Computed values

## ordered Co$_2$Hf$_{0.5}$Ti$_{0.5}$Si$_2$ [Cmmm]
PET-OMat-S (machine-learned potential) results
formation energy: -0.68 eV/atom

## B$_2$NP [Amm2], under 2 GPa pressure
r2SCAN+D4 results
volume: 11.9 Å³/atom

## ferrite (elemental iron)
BLYP results
magnetic moment: 2.35 μB/atom
experimental value: saturation moment per atom 2.2 μB (bcc)

## IrPdNi2Si4 [Pm]
PET-OMat-S (machine-learned potential) results
remark: without LO-TO splitting
highest zone-center phonon: 402 cm-1

## ScMg$_2$TaO$_6$ [Fm-3m]
DFT-PBE results
electron effective mass: 0.27 m_e

## ThTc$_2$Si$_2$ [I4/mmm], biaxially strained by +1.6% in the (001) plane
r2SCAN+SOC results
remark: doubtful
energy relative to the unstrained cell: 3.601 meV/atom

## WMoN2 [P-3m1]
DFT-PBEsol results
density of states within about 0.2 eV of the Fermi level: 0.453 states/eV per atom
mean Fermi velocity: 7.237 10⁵ m/s

## Sn$_2$HfGeAs$_4$ [Cm]
DFT-PBEsol results
density: 5.846 g/cm³
mean distance to the nearest neighbour: 2.506 Å
lattice constant a: 11.21 Å
lattice constant b: 7.223 Å
lattice constant c: 6.635 Å
β of the conventional cell: 123.6 °